Calculated properties

crystal  symmetry  case  method  remark  result  observed
zinc-blende SiGe  F4̄3m, #216  (110) surface plane, hydrogen-terminated film, 9.8 Å thick  LDA  -  electron affinity (EA) 3.6 eV  -
niobium diarsenide (NbAs₂)  C2/m, #12  (100) surface plane, film thickness 12.3 Å  GGA-PBE  -  computed band-gap energy 0.0 eV  bulk NbAs2 (C2/m): band gap 0 eV (a metal, no gap)
K2Te  Fm-3m  (111) surface, 4.8 Å film  rSCAN  doubtful: it includes the strain energy of another functional's geometry  γ_surf 0.2 J m-2  -
Cu2HfP2  P-3m1  (0001) surface, 12.2 Å film  GGA-PBEsol  -  mean nearest-neighbor separation 2.318 angstrom; film thickness (nucleus to nucleus) 9.765 angstrom; shortest nearest-neighbor distance 2.190 angstrom  -
Br3 I5 Mg4  -  sheet  GGA-PBEsol  -  ionisation energy 6.4 eV  -
InGa3S4  P3m1  -  PBE+D3(BJ)  -  unit cell dimension a 3.653 angstrom; c-axis lattice parameter 15.71 angstrom  -
Co1 Fe1 Ni1  Imm2, #44  (100) surface plane, film thickness 3.6 Å  MEAM (force field)  -  γ_surf 2.2 J m-2  -
barium hexafluorostannate (BaSnF₆)  R3̄, #148  -  GGA-PBE  -  unit cell dimension a 7.616 angstrom; c-axis lattice parameter 7.525 angstrom; density 4.876 g/cm3; mean nearest-neighbor separation 2.102 angstrom; shortest nearest-neighbor distance 1.995 angstrom  a = 7.428, c = 7.418 Å (single crystal, single-crystal X-ray diffraction)
As1 Ge3 P2  -  sheet  GGA-PBE  doubtful  electron affinity (EA) 4.0 eV  -
Ag4 Ge1 Pb2 S8 Si1  C2, #5  -  GGA-PBEsol  -  mean nearest-neighbour (NN) distance of germanium for a coordination number of 4 2.266 angstrom; mean nearest-neighbour (NN) distance of silicon for a coordination number of 4 2.153 angstrom  -
Y2HfGeO7  Cm  (010) surface, 9.3 Å film  TPSS  doubtful: it includes the strain energy of another functional's geometry  γ_surf 1.1 J m-2  -
zinc telluride (ZnTe)  -  (110) surface plane, film thickness 6.6 Å  WC  -  computed band-gap energy 1.7 eV  bulk ZnTe (F-43m): band gap 2.26 eV